1. L12 PdCu₃, Au at the Cu position, 16.7% Au doping: PBEsol DOS near E_F (about ±0.4 eV) 0.346 states/eV per atom
2. Cr [Pm-3n], Lu substituting for Cr (14-fold site), 12.5% Lu: r²SCAN (remark: doubtful) atomic volume change ΔΩ/Ω_0 11.77 %
3. Li₂HgSiSe₄ [I4̄2m], (1 0 0) slab, 14.3 Å thick layer: EV93 IP 4.70 eV
4. PtPd₄Ni₄ [I4/mmm], (1 1 0) slab, 11.3 Å thick layer: HSE06 (remark: doubtful: the cells may be in different spin or electronic states, so their differences needn't come from the stated change) DOS near E_F (about ±0.2 eV) 0.285 states/eV per atom, DOS spin polarization near E_F -31.86 %, maximum spin magnetic moment on a single atom 1.455 μB
5. CoAu2CuSn4 [P3m1], (11-20) surface, 10.3 Å film: PBEsol DOS near E_F (about ±0.2 eV) 0.619 states/eV per atom
6. MoN [Pm-3m]: r²SCAN cell volume per atom 11.5 Å^3/atom [experimental value: MoN (P63mc): volume 10.01 Å³/atom (diffraction)]
7. A15 V₃Si [Pm3̄n]: MS1 formation energy -0.42 eV atom⁻¹ [experimental value: formation enthalpy -36.9 kcal/mol, or -0.4 eV/atom (298 K)]
8. Ag₄Al₃ [C2/m], (1 1 0) slab, 8.3 Å thick layer: OFR2 (remark: doubtful: it includes the strain energy of another functional's geometry) surface formation energy 1.04 J m-2
9. ordered Ga₀.₇₅Al₀.₂₅As [P3m1], (112̄0) slab, 10.0 Å thick layer: SevenNet-0 (machine-learned potential) surface formation energy 0.50 J m-2
10. WCo₂Ni [I4/mmm]: r2SCAN+rVV10 DOS near E_F (about ±0.4 eV) 1.048 states/eV per atom
11. HfZrO₂Se₂ [Pmm2], neutral Hf-on-Zr antisite defect, 24-atom supercell: rSCAN computed largest eigenvalue gap in the neighborhood of the Fermi level 1.115 eV, computed HOMO-LUMO gap 1.115 eV
12. IrPd₃Al₄ [R3]: LDA DOS near E_F (about ±0.4 eV) 0.382 states/eV per atom